Task: estimate the r²SCAN result for a neutral carbon-site vacancy in anti-CdI2-type CTa$_{2}$ (simulation box of 27 atoms).
Answer: average nearest-neighbor outward relaxation at the defect site 0.039 Å and maximum host-atom displacement Δr$_{max}$ 0.039 Å

Task: estimate the PBEsol result for the (110) PbPo surface in Fm-3m (thickness t = 7.0 Å).
Answer: WF 4.41 eV

Q: What does r²SCAN give for a neutral antimony-site vacancy in NbTa$_{2}$Sb in P4$_{2}$/mmc (32-atom supercell, elemental reference states)?
A: The defect formation enthalpy ΔH$_{f}$ is 5.29 eV.

Q: What does MACE-MPA-0 (machine-learned potential) give for the (100) CeSiO$_{4}$ surface in I4$_{1}$/amd (thickness t = 10.5 Å)?
A: The surface energy γ is 0.61 J/m2.

Q: What does r²SCAN+SOC give for a zirconium substitutional on lanthanum in Ag$_{6}$La$_{2}$Ca in P6/mmm (on 1 of 6 sublattice sites)?
A: The substitution energy is 1.37 eV.

Task: estimate the LDA result for a neutral bromine-site vacancy (next to 3 Fe) in FeMnBr$_{4}$ in R-3m (simulation box of 24 atoms) (remark: doubtful: the cell, or its vacuum, may be too small for this result).
Answer: mean density of states in a window of roughly ±0.4 eV centred on E$_{F}$ 0.335 states/eV per atom

Task: estimate the HSE06 result for a zinc substitutional on nickel in wolframite-type MoNiO$_{4}$ (on 1 of 4 sublattice sites) (remark: not the ground state).
Answer: calculated maximum bandgap in the neighbourhood of the Fermi energy 3.190 eV, calculated energy gap between occupied and unoccupied states 3.190 eV, total spin moment m$_{s}$ of the cell 6 μ_B and highest spin magnetic moment among all atomic sites 1.735 μ_B
When undoped MoNiO4 (P2/c) is measured, the band gap is 1.7 eV (polycrystal, 295 K, optical reflectance edge).

Q: What does r²SCAN give for ZnCdN12 in P1?
A: The electron effective mass is 1.24 m₀.

Task: estimate the r²SCAN+SOC result for neutral indium on the strontium site in In$_{3}$Mg$_{5}$Sr$_{2}$ in P-4m2 (simulation box of 30 atoms).
Answer: mean density of states in a window of roughly ±0.4 eV centred on E$_{F}$ 0.434 states/eV per atom

Task: estimate the HSE12s result for Hg substituting for In (9-fold site) in LaPtIn3 in I4mm (1 in 15).
Answer: mean density of states in a window of roughly ±0.4 eV centred on E$_{F}$ 0.410 states/eV per atom

Task: estimate the HSE06 result for a neutral nitrogen-site vacancy (next to 2 Ge, 1 Hf and 1 Si) in HfGe$_{3}$Si$_{2}$N$_{8}$ in R3m (28-atom supercell, elemental reference states) (remark: doubtful: it includes the strain energy of another functional's geometry).
Answer: defect formation enthalpy ΔH$_{f}$ 3.14 eV

Q: What does r²SCAN+D3(BJ)-ATM give for a neutral O interstitial in AuGaTe2 in I-42d (32-atom cell, from the pure elements)?
A: The defect formation enthalpy ΔH$_{f}$ is -1.00 eV.